- TaWMo2 [P2/m]: PBEsol+SOC density of states N(E) averaged over approximately E_F ± 0.2 eV 0.410 states/eV per atom, mean Fermi speed 7.173 10⁵ m/s
- Zr2InS3 [P-3m1]: GGA-PBEsol density of states N(E) averaged over approximately E_F ± 0.2 eV 0.494 states/eV per atom
- RuRh3 [P63/mmc]: GGA-PBEsol density of states N(E) averaged over approximately E_F ± 0.2 eV 1.462 states/eV per atom
- ZrSnS4 [P-4m2], at 1 GPa: DFT-LDA (remark: doubtful) density of states N(E) averaged over approximately E_F ± 0.2 eV 0.126 states/eV per atom
- GaInB2N4 [P4/mmm]: DFT-LDA density of states N(E) averaged over approximately E_F ± 0.2 eV 0.092 states/eV per atom
- ZnTaO3 [Pm-3m]: GGA-PBE density of states N(E) averaged over approximately E_F ± 0.2 eV 0.353 states/eV per atom, G_Hill 64.77 GPa, VRH Young's modulus 175.4 GPa, elastic stiffness coefficient c11 396.8 GPa, elastic stiffness coefficient c12 102.0 GPa, elastic stiffness coefficient c44 34.57 GPa
- TaMoB4 [Pmmm]: DFT-LDA density of states N(E) averaged over approximately E_F ± 0.2 eV 0.379 states/eV per atom
- body-centered cubic elemental magnesium: GGA-PBEsol density of states N(E) averaged over approximately E_F ± 0.2 eV 0.427 states/eV per atom, elastic stiffness coefficient c11 35.44 GPa, elastic stiffness coefficient c12 37.10 GPa, elastic stiffness coefficient c44 31.64 GPa
- La2TiMnO6 [Fm-3m]: GGA-PBE density of states N(E) averaged over approximately E_F ± 0.2 eV 0.281 states/eV per atom, spin polarization around the Fermi energy -90.67 %, maximum atom-resolved spin moment 1.480 μB
- lutetium nickel borocarbide [I4/mmm], at 4 GPa: optB86b-vdW density of states N(E) averaged over approximately E_F ± 0.2 eV 0.486 states/eV per atom
- WPtS4 [P-6m2]: DFT-LDA density of states N(E) averaged over approximately E_F ± 0.2 eV 0.484 states/eV per atom
- In2PSb [P3m1], -1% biaxial strain in the (0001) plane: PBE+D3 density of states N(E) averaged over approximately E_F ± 0.2 eV 0.047 states/eV per atom
- PtCu5 [C2/m], +0.5% uniaxial strain along [001]: GGA-PBEsol density of states N(E) averaged over approximately E_F ± 0.2 eV 0.321 states/eV per atom, E(ε) − E(0) 0.112 meV per atom, uniaxial stress (+ tensile, − compressive) 0.712 GPa
- MnFePd3Ni3 [P4mm], -1% biaxial strain in the (001) plane: GGA-PBE density of states N(E) averaged over approximately E_F ± 0.2 eV 0.677 states/eV per atom, spin polarization around the Fermi energy -36.73 %, maximum atom-resolved spin moment 3.661 μB
- ZrReSe4 [P-6m2], +2.4% uniaxial strain along [11-20]: DFT-LDA density of states N(E) averaged over approximately E_F ± 0.2 eV 0.574 states/eV per atom
- diplatinum silicide [P-62m], -3% biaxial strain in the (0001) plane: rev-vdW-DF2 density of states N(E) averaged over approximately E_F ± 0.2 eV 0.223 states/eV per atom
- Pt3Fe2Ni [Pmm2]: r²SCAN density of states N(E) averaged over approximately E_F ± 0.2 eV 0.588 states/eV per atom, spin polarization around the Fermi energy -41.86 %, maximum atom-resolved spin moment 3.274 μB
- Ti2Si3C3Sn2 [P3m1], on the lattice of Pb2Si3C3Sn2: rev-vdW-DF2 density of states N(E) averaged over approximately E_F ± 0.2 eV 0.813 states/eV per atom, spin polarization around the Fermi energy 14.32 %, maximum atom-resolved spin moment 0.981 μB
- TiIrO4 [Cmmm], -2% uniaxial strain along [001]: DFT-LDA density of states N(E) averaged over approximately E_F ± 0.2 eV 0.367 states/eV per atom
- BaGa2H2 [P-3m1], +3% uniaxial strain along [0001]: DFT-LDA density of states N(E) averaged over approximately E_F ± 0.2 eV 0.074 states/eV per atom
- ReMoSe3S, sheet: PBE+SOC density of states N(E) averaged over approximately E_F ± 0.2 eV 0.458 states/eV per atom
- D023 hafnium trialuminide [I4/mmm]: GGA-PBEsol density of states N(E) averaged over approximately E_F ± 0.2 eV 0.289 states/eV per atom
- ZrMoN2 [P-6m2], -1% biaxial strain in the (0001) plane: GGA-PBEsol density of states N(E) averaged over approximately E_F ± 0.2 eV 0.442 states/eV per atom, mean Fermi speed 2.652 10⁵ m/s, E(ε) − E(0) 2.686 meV per atom, average in-plane stress (tensile positive) -4.537 GPa
- SbGaSe2Te [Cm], -1.5% biaxial strain in the (100) plane, other dimensions held: PBE+D3(BJ) density of states N(E) averaged over approximately E_F ± 0.2 eV 0.328 states/eV per atom, E(ε) − E(0) 4.113 meV per atom, average in-plane stress (tensile positive) -1.721 GPa
- HfZr2Se6 [Immm]: DFT-LDA (remark: doubtful) density of states N(E) averaged over approximately E_F ± 0.2 eV 0.406 states/eV per atom
- Li4CuAsF3 [P6/mmm], at 4.5 GPa: GGA-PBEsol density of states N(E) averaged over approximately E_F ± 0.2 eV 0.426 states/eV per atom
- lutetium tritelluride, sheet: r²SCAN density of states N(E) averaged over approximately E_F ± 0.2 eV 0.293 states/eV per atom
- AuAgPdSn [P3m1]: r²SCAN density of states N(E) averaged over approximately E_F ± 0.2 eV 0.403 states/eV per atom, mean Fermi speed 8.188 10⁵ m/s
- TaNiAgZn [P4mm], at 8 GPa: WC density of states N(E) averaged over approximately E_F ± 0.2 eV 0.731 states/eV per atom
- Na4PNF2 [P3m1], at 3 GPa: LAK density of states N(E) averaged over approximately E_F ± 0.2 eV 0.168 states/eV per atom
- NiFe2 [Fm-3m]: GGA-PBE density of states N(E) averaged over approximately E_F ± 0.2 eV 1.111 states/eV per atom, spin polarization around the Fermi energy -75.72 %, maximum atom-resolved spin moment 2.818 μB, elastic stiffness coefficient c11 158.6 GPa, elastic stiffness coefficient c12 125.8 GPa, elastic stiffness coefficient c44 -7.00 GPa
- rock-salt vanadium(III) nitride: GGA-PBE density of states N(E) averaged over approximately E_F ± 0.2 eV 0.857 states/eV per atom, mean Fermi speed 4.187 10⁵ m/s, G_Hill 161.4 GPa, VRH Young's modulus 413.7 GPa, elastic stiffness coefficient c12 167.4 GPa, elastic stiffness coefficient c44 129.9 GPa [observed: shear modulus 142 GPa (NaCl type), Young's modulus 380 GPa (cubic, 298 K); VN (Fm-3m): C44 133 GPa (film, line-focus acoustic microscopy); VN (cubic, Fm-3m): C12 121 GPa (epitaxial single-crystal film on MgO(001), 1.2 um thick, SAW velocity directional variation)]